Computed values

r²SCAN+rVV10 predicts that AsCdK (P4/nmm) has a volume of 26.9 Å3/atom.

r²SCAN+U gives Tl3VF6 (R-3m) a volume of 19.3 Å3/atom.

r2SCAN predicts that As2Mo2O12Sr (P2_1/c) has a volume of 14.0 Å3/atom.

r2SCAN predicts that calcite-type magnesium carbonate has a volume of 9.3 Å3/atom. As measured, it has a volume of 9.32 Å³/atom (diffraction).

r2SCAN gives Ba3P6Si4 (P2_1/m) a volume of 24.4 Å3/atom. Measurements on it find a volume of 23.99 Å³/atom (diffraction).

r2SCAN gives tetragonal lithium ytterbium fluoride a volume of 11.5 Å3/atom. Experimentally, LiYbF4 (I41/a) has a volume of 11.63 Å³/atom (diffraction).

r2SCAN gives Sr6Al7O16 (I-43d) a volume of 16.2 Å3/atom.

r2SCAN predicts that Ce4B2N5 (C2/m) has a volume of 13.7 Å3/atom. Experimentally, it has a volume of 14.01 Å³/atom (diffraction).

r²SCAN+U predicts that MnGe2O6 (P42/mnm) has a volume of 9.3 Å3/atom.

r²SCAN+rVV10 predicts that ilmenite-type TlSbO3 (R-3) has a volume of 17.2 Å3/atom. As measured, TlSbO3 (P6322) has a volume of 17.40 Å³/atom (diffraction).

r2SCAN gives B6Ba7O18Sn (R-3) a volume of 14.9 Å3/atom. When it is measured, the volume is 14.82 Å³/atom (293 K, diffraction).

r2SCAN predicts that B2C2Sc (Pbam) has a volume of 9.2 Å3/atom.

r²SCAN+rVV10 predicts that alpha-TiNI (Pmmn) has a volume of 20.8 Å3/atom. Experiment gives TiNI (Pmmn) a volume of 20.68 Å³/atom (diffraction).

r²SCAN+rVV10 predicts that Ag2CuSbSe4 (I-42m) has a volume of 25.3 Å3/atom.

r²SCAN+rVV10 gives Mo2Te6W (P-6m2) a volume of 26.6 Å3/atom.

r2SCAN predicts that AlBaH5 (Pna2_1) has a volume of 11.7 Å3/atom.

r2SCAN predicts that anorthite (CAS2) (P-1) has a volume of 12.8 Å3/atom. Measurements on it find a volume of 12.87 Å³/atom (diffraction).

r²SCAN+U predicts that Mo2Ni3O11Te (C2/m) has a volume of 12.1 Å3/atom. Measurements on Mo2Ni3O11Te (C2/m) find a volume of 12.08 Å³/atom (293 K, diffraction).

r2SCAN predicts that IrLaP (I4_1md) has a volume of 20.6 Å3/atom.

r2SCAN gives Ba3NiON2 (P4/mmm) a volume of 21.4 Å3/atom.

r²SCAN+U predicts that Na2CrH2F8 (C2/m) has a volume of 10.8 Å3/atom.

r²SCAN+U predicts that AgAlF6Ni (P-31c) has a volume of 13.0 Å3/atom.

r2SCAN predicts that Cu2PTi (I4_1/amd) has a volume of 12.7 Å3/atom.

r²SCAN+rVV10 gives CaS2Sr (R-3m) a volume of 25.0 Å3/atom.